Computed values

SrAuP [P63/mmc] by HISS -> volume 22.9 Å³/atom
strontium nickel tin nitride (SrNiSnN) [P4/nmm, #129] by PBEsol -> volume 18.0 Å³/atom
In3SbTe2 [Immm, #71], at 1 GPa by vdW-DF2 -> volume 33.5 Å³/atom
magnesium thallium bismuth chloride (MgTlBiCl6) [P312, #149], under biaxial strain of +1.2% in the (11-20) plane by PBEsol -> volume 30.7 Å³/atom
lanthanum platinum silicide (La2PtSi3) [C2, #5] by r2SCAN -> volume 21.8 Å³/atom
Rb2HgGeSe4 [I-42m], -1.5% biaxial strain in the (100) plane by rSCAN -> volume 29.4 Å³/atom
sodium beryllium phosphide (NaBeP) [P4/nmm, #129] by r²SCANh -> volume 15.6 Å³/atom
fcc Au, under uniaxial strain of -1.5% in the [001] direction by WC (remark: doubtful: the k-mesh, or the interpolation on it, may be too coarse) -> volume 17.1 Å³/atom [measured: unstrained Au (Fm-3m): volume = 16.96 Å³/atom (diffraction)]
Zr-Ta-Ru-Zn compound Zr2TaRu6Zn3 [Cmmm, #65] by PBEsol -> volume 14.8 Å³/atom
cesium potassium thallium hydride (CsK2Tl2H5) [C2/m, #12] by SevenNet-l3i5 (machine-learned potential) (remark: doubtful: it relaxed to a cell whose proportions differ from the given one's by over 8%) -> volume 23.1 Å³/atom
InGaB3N5 [Cm, #8] by MACE-MPA-0 (machine-learned potential) -> volume 8.5 Å³/atom
titanium nickel germanide (TiNiGe) [P-62m, #189] by LDA -> volume 13.2 Å³/atom
Ca-La-Lu compound Ca2LaLu [P4mm, #99] by LDA -> volume 33.3 Å³/atom
LuMoO4I [C2/m, #12] by BEEF-vdW -> volume 19.7 Å³/atom
La4Ni2Zn2BC [I4/mmm, #139] by r²SCAN+SOC -> volume 21.8 Å³/atom
ordered PtAl0.75Ga0.25Ge [P-43m, #215] by AM05 -> volume 17.3 Å³/atom
Li-Ta-Ir-Al compound LiTaIrAl [F-43m, #216] by SCAN -> volume 14.1 Å³/atom
SrIrFeGe2 [I-4m2] by r2SCAN -> volume 18.9 Å³/atom
Ba4Ra2As3I3 [P-1, #2] by PET-MAD-S 1.6 (machine-learned potential) -> volume 43.4 Å³/atom
Zr-Co-Ni-Ga compound ZrCoNiGa [Imm2, #44] by PBEsol -> volume 13.5 Å³/atom
ordered Si0.5Sn0.25Ge0.25 [Cc, #9], under uniaxial strain of +2% in the [001] direction by HSE06 -> volume 24.2 Å³/atom
MnP-type PdSi, under uniaxial strain of -1.2% in the [001] direction by PBEsol -> volume 14.5 Å³/atom [measured: unstrained PdSi (Pnma): volume = 14.65 Å³/atom (diffraction)]
La3ZnIn2 [P4/mmm] by HSE06 -> volume 29.7 Å³/atom
LaTi2Ni [P4/mmm] by BEEF-vdW -> volume 19.2 Å³/atom